## 8H-ZnS, -0.8% biaxial strain in the (11-20) plane
HSE06 results
calculated smallest direct gap: 3.438 eV
experiment: unstrained ZnS (8H, P63mc): band gap = 3.83 eV

## Al4In2P3Sb3 in P3m1, #156, on the lattice of In2Ga4P3Sb3
rVV10 results
remark: doubtful: the gap is so narrow that the bands may be crossed or inverted
calculated smallest direct gap: 0.060 eV

## AlB2P3 in P3m1, #156, at 12 GPa
HSE06 results
calculated smallest direct gap: 1.982 eV

## w-BN in P63mc, #186, +1% biaxial strain in the (11-20) plane
revM11 results
calculated smallest direct gap: 15.37 eV
experiment: BN (hexagonal (layered), P63/mmc): smallest direct gap = 6.42 eV (film, 300 K, photocurrent excitation spectroscopy)

## In2S3 in Imm2, #44, +2% uniaxial strain along [100]
HSE12 results
calculated smallest direct gap: 2.265 eV
experiment: unstrained In2S3 (β, tetragonal, spinel type, I41/amd): smallest direct gap = 2.03 eV

## Ga5InAs6 in P3m1, #156, on the lattice of InGa5P6
PBEsol results
calculated smallest direct gap: 0.406 eV

## ordered Mg0.75Zn0.25Te in P-43m, #215
LDA (VWN) results
calculated smallest direct gap: 1.681 eV

## B2PAs in I-42d, #122
HSE06 results
calculated smallest direct gap: 2.089 eV